Computed values

2H-SiC (P63mc), +2% biaxial strain in the (0001) plane / PBEsol / frequency of the lowest Γ-point optical mode (negative values denote imaginary frequencies) 253.9 1/cm / average electronic part of the relative permittivity 7.247; vs lab value: unstrained SiC (2H, P63mc): electronic permittivity = 6.84 (along c)
CdMnTe2 (No. 65) / PBE0 / maximum site-projected spin moment 4.468 μB
HfTiV2O8 (No. 21) / PBEsol / formation energy from the elements -2.87 eV per atom
B2 MnPd, -1% uniaxial strain along [001] / LDA (VWN) / maximum site-projected spin moment 3.694 μB; vs lab value: unstrained MnPd (P4/mmm): ordered moment = 4.4 μB (for Mn, neutron diffraction)
TaMnMoP3 (R3) / AM05 (remark: doubtful: it includes the strain energy of another functional's geometry) / formation energy from the elements -0.67 eV per atom
BaAgBi (P63/mmc), at 1 GPa / PET-OMat-S (machine-learned potential) / frequency of the lowest Γ-point optical mode (negative values denote imaginary frequencies) 11.25 1/cm
TlZnLaMoO6 (F-43m) / LDA (remark: doubtful: it includes the strain energy of another functional's geometry) / formation energy from the elements -2.20 eV per atom
AgCu2Sn (No. 216) / r²SCAN / volume per atom 15.9 Å^3/atom
TiTaAl4 (Amm2) / revTPSS / D(E) averaged from about 0.2 eV below to about 0.2 eV above E_F 0.414 states/eV per atom
Ga3P2As (No. 156) / GFN1-xTB (tight binding) / elastic modulus C44 31.20 GPa / VRH Poisson's ratio 0.275 / theoretical Vickers hardness (H_v, empirical model) 5.215 GPa / speed of sound (longitudinal, polycrystalline) 5.166 km s⁻¹ / isotropic aggregate V_S 2.879 km s⁻¹ / Debye temperature from elastic constants 335.7 K
BaGeO2S (No. 123), at 10 GPa / CHGNet 0.3.0 (machine-learned potential) / volume per atom 15.1 Å^3/atom
Co3Fe (P4/mmm) / r²SCAN (remark: not the ground state) / D(E) averaged from about 0.4 eV below to about 0.4 eV above E_F 0.990 states/eV per atom / spin polarization around the Fermi energy -34.00 % / maximum site-projected spin moment 2.949 μB
Al2NP (No. 164) / PET-OMat-S (machine-learned potential) / volume per atom 11.9 Å^3/atom
Li2TaSbO6 (No. 148) / revTPSS / formation energy from the elements -2.19 eV per atom
GaSe, sheet / PBE0@PBE / CBM depth below vacuum 3.13 eV
LaLuO3 (No. 156) / revPBE / calculated minimum vertical band gap 4.314 eV; vs lab value: LaLuO3 (Pnma): optical gap = 5.6 eV (at an unstated temperature, on a single crystal)